| Crystal | Symmetry | Case | lab value | Method | Remark | Electron affinity [eV] |
|---|---|---|---|---|---|---|
| indium(III) chloride | - | two-dimensional crystal | - | mTASK | - | 3.1 |
| Ga2Al3As2Sb3 | R3m | (11-20) surface, 4.2 Å film | - | HSE12s | - | 3.6 |
| Mo4 S5 Se5 W1 | #8 | two-dimensional crystal, 2 ML | - | EV93 | doubtful | 3.8 |
| Cd3 S3 Te1 Zn1 | #8 | (010) surface, 8.3 Å thick film | - | HSE06 | - | 3.7 |
| Sn4SSe7 | Cm | sheet, 2 layers | - | PBEsol | doubtful | 5.3 |
| Bi2 Sb2 Se3 Te3 | - | two-dimensional crystal | - | PBEsol | - | 4.9 |
| Cd6 S1 Se5 | #157 | (10-10) surface, 19.2 Å thick film | - | HSE06 | - | 4.3 |
| strontium telluride | #194 | (10-10) surface, 11.9 Å thick film | SrTe (Fm-3m): electron affinity 2.4 eV (temperature dependence of conductivity and thermionic emission) | r2SCAN | - | 3.1 |
| InGaAs2 | I-42d | (110) surface, 10.4 Å film | - | HSE06 | - | 3.9 |
| Cd2ZnSeTe2 | Cmc21 | (100) surface, 13.2 Å film | - | r2SCAN+D3(BJ)-ATM | - | 3.8 |
| Cd1 Hg1 S2 | #156 | (11-20) surface, 10.4 Å thick film | - | r2SCAN | - | 4.4 |
| MgCd3ZnTe5 | R3m | (11-20) surface, 4.5 Å film | - | PBEsol | - | 3.3 |
| tetragonal zircon BVO | #141 | (100) surface, 7.3 Å thick film | - | HSE06 | - | 3.7 |
| Cd5 S3 Te2 | #44 | (100) surface, 8.6 Å thick film | - | MS-B86bl | - | 3.8 |
| TlHgCl3 | Pnma | (100) surface, 9.1 Å film | - | PBEsol | - | 4.0 |
| MgAgP | F-43m | (110) surface, 6.4 Å film | - | r2SCAN | - | 4.1 |
| Pt3 S4 Se1 Te1 | - | neutral S vacancy defect (Vac(S)) (site 2 of 2) in a sheet, 36 atoms/cell | - | HSE06 | doubtful | 4.1 |
| gallium(III) oxide | #60 | (010) surface, 7.5 Å thick film | Ga2O3 (C2/m): electron affinity 4 eV (approximate) | HSEsol | - | 5.1 |
| Mg1 O3 Sn2 | #59 | two-dimensional crystal, 2 ML | - | r2SCAN+rVV10 | - | 2.9 |
| Ca3HfZr2N6 | C2/m | (100) surface, 14.1 Å film | - | vdW-DF3-opt2 | - | 3.1 |
| InS | R-3m | sheet, 2 layers | - | OFR2 | - | 4.5 |
| LaBrI2 | - | Se substituting for Br in a sheet, 1 in 8 | - | PBEsol | - | 5.6 |
| Cl1 Na1 O2 | #15 | (100) surface, 11.6 Å thick film | - | HSE06 | - | 1.6 |
| Cs2NH5 | Cm | (010) surface, 4.4 Å film | - | sX-LDA | - | 0.6 |
| As1 Ba2 Ga1 Sn1 | #11 | (100) surface, 15.0 Å thick film | - | r2SCAN | - | 2.8 |
| Ge4SeSTe2 | - | sheet | - | HSE06 | doubtful | 3.4 |
| K2NaRhF6 | Fm-3m | (110) surface, 5.9 Å film | - | PBEsol | - | 2.9 |
| Au1 Bi1 Sr1 | #216 | (110) surface, 7.5 Å thick film | - | HSE06 | - | 3.3 |
| CaZnP | C2/m | (001) surface, 12.5 Å film | - | rSCAN | - | 2.1 |
| BaAgBiTe3 | P21/m | (010) surface, 9.0 Å film | - | r2SCAN+rVV10 | - | 3.5 |
| As1 Rh1 Ti1 | #216 | (110) surface, 10.3 Å thick film | - | SCAN+rVV10 | - | 4.2 |
| K1 Rb1 S1 | #62 | (001) surface, 9.4 Å thick film | - | LDA | - | 0.8 |